Calculated properties

When YCoIn5 (P4/mmm) ([001] axis strained uniaxially by +0.8%) is calculated with PET-OMat-S (machine-learned potential), the strain energy is 0.369 meV/atom and the uniaxial stress (+ tensile, − compressive) is 0.658 GPa.
When C10H10Cl2ZnN6O2 (P-1) (fixed C10H10Cl2HgN6O2 cell) is calculated with M11, the calculated E_g (direct) is 8.889 eV.
When Na2TlPSe4 (I-42m) is calculated with optPBE-vdW, the calculated E_g (direct) is 1.728 eV.
When C18H8N4O2 (C2/m) (at 6 GPa) is calculated with r²SCAN+D4, the volume per atom is 8.0 A^3/atom. In the lab, C18H8N4O2 (C2/m) at ambient pressure shows a volume of 10.04 Å³/atom (296 K, diffraction).
When fergusonite LuNbO4 (C2/c) is calculated with PET-OMat-S (machine-learned potential), the B_0 is 148 GPa.
When LiAgCrO4 (I-4) (+2.4% uniaxial strain along [001]) is calculated with GW (G0W0 from HSE06), the calculated electronic band gap is 4.67 eV.
We ran rMS-RPBEl on CoZrO3 (R-3) (remark: doubtful) and found that its m_h* (harmonic average over directions) is 5.225 m_e.
When CsGeBiCl6 (P312) (on the lattice of CsGeBiBr6) is calculated with DFT (PBEsol), the elastic modulus C33 is 6.15 GPa, the elastic modulus C44 is 1.47 GPa, the ν_VRH is 0.381, the v_L (polycrystal) is 1.615 km/s, the polycrystalline transverse sound velocity is 0.709 km/s and the Debye characteristic temperature from elastic data is 69.33 K.
When Ra2LaOsO6 (Fm-3m) is calculated with r²SCAN+rVV10, the energy at which optical absorption first reaches 10 per micrometre is 3.257 eV, the reflectance R at λ = 589 nm is 17.10 %, the refractive index n (λ = 589 nm) is 2.410, the k at 589 nm is 0.001, the refractive index n (λ = 193 nm) is 2.828 and the k at 193 nm is 0.965.
When Ca2CdCuO4 (Cmmm) is calculated with DFT (PBEsol), the formation energy per atom is -1.82 eV/atom.
We ran SevenNet-0 (machine-learned potential) on Nb5Mo3 (P4/mmm) (at 20 GPa) and found that its volume per atom is 16.1 A^3/atom.
When ordered In2S0.5Se2.5 (C2/m) is calculated with r²SCAN-L, the electronic density of states near the Fermi level (within about 0.2 eV) is 0.088 states/eV per atom.